Calculated properties

Within B1WC, a Se_{Mg} (q = 0) center in MgAl2Se4 (No. 111) (supercell of 28 atoms) is found to have a calculated widest DOS gap near the Fermi level EF of 2.200 eV and a calculated energy of the lowest unoccupied state relative to the highest occupied state of 2.200 eV.

Within optPBE-vdW, LaPrLi2In10 (No. 139) is found to have an electronic DOS in a window of about ±0.4 eV centered on the Fermi energy of 0.679 states/eV per atom, a spin polarization P close to the Fermi level of 35.29 % and a largest on-site spin moment of 2.089 μB.

Within OFR2, Bi substituting for Ni in L12 Ni3Fe (Pm-3m) (1 in 24) (remark: doubtful: it includes the strain energy of another functional's geometry) is found to have a ΔE_sub of 2.41 eV.

Within PET-MAD-S 1.6 (machine-learned potential), Sn3Si2CGe4 (No. 5) is found to have an enthalpy of formation of 0.19 eV/atom.

Within PBEsol, La6IrRhO14 (No. 12) (remark: doubtful) is found to have an electronic DOS in a window of about ±0.4 eV centered on the Fermi energy of 0.413 states/eV per atom, a spin polarization P close to the Fermi level of 3.92 %, a Hill shear modulus of 58.07 GPa, a VRH-averaged elastic modulus E of 150.2 GPa, a frequency of the highest optical mode at Γ in the computed cell of 635.1 cm-1 and a largest on-site spin moment of 0.972 μB.

Within PBEsol+DMFT, Fe substituting for Mn in PdBi2MnO6 (R3) (1 in 4) (remark: not the ground state) is found to have a maximum PM-phase persistent d-shell moment of 4.390 μB and a highest instantaneous on-site magnetic moment of the d electrons of 4.468 μB.

SiGe (No. 91) was studied in r2SCAN, where its calculated widest DOS gap near the Fermi level EF equals 0.622 eV and its calculated energy of the lowest unoccupied state relative to the highest occupied state equals 0.622 eV. Experimentally, Si0.5Ge0.5 (alloy, amorphous) has an optical gap of 1.43 eV (film, hydrogenated a-Si,Ge:H, about 50 at.% Ge, magnetron sputtered, Tauc plot).

A Hg_{In} center in yttrium indate (No. 62) (1 out of 8) was studied in HSE06, where its calculated widest DOS gap near the Fermi level EF equals 1.978 eV, its calculated energy of the lowest unoccupied state relative to the highest occupied state equals 1.378 eV, its total spin magnetic moment of the cell equals 1 μB and its largest on-site spin moment equals 0.274 μB. When undoped YInO3 (P63cm) is measured, the band gap is 3.8 eV (powder, diffuse reflectance edge).

A Ge_{C} center in Zr4RuAlC2 (No. 187) (1 out of 8) was studied in MS1 (remark: doubtful: it includes the strain energy of another functional's geometry), where its ΔE_sub equals 2.75 eV.

The (10-10) surface of Ba2Pt3Zn6 (P-62m) (6.8 Å film) was studied in PBEsol, where its electronic DOS in a window of about ±0.2 eV centered on the Fermi energy equals 0.417 states/eV per atom.

Ir4Bi3AsS4 (No. 146) was studied in PBEsol, where its isotropic aggregate VP equals 4.699 km/s, its S-wave velocity of the polycrystalline material equals 2.648 km/s and its Debye temperature derived from elastic moduli equals 331.7 K.

A 2D sheet of In2SiS2Se (No. 2) (1-layer-thick film) was studied in r2SCAN-L (remark: doubtful: it includes the strain energy of another functional's geometry), where its enthalpy of formation equals -0.51 eV/atom.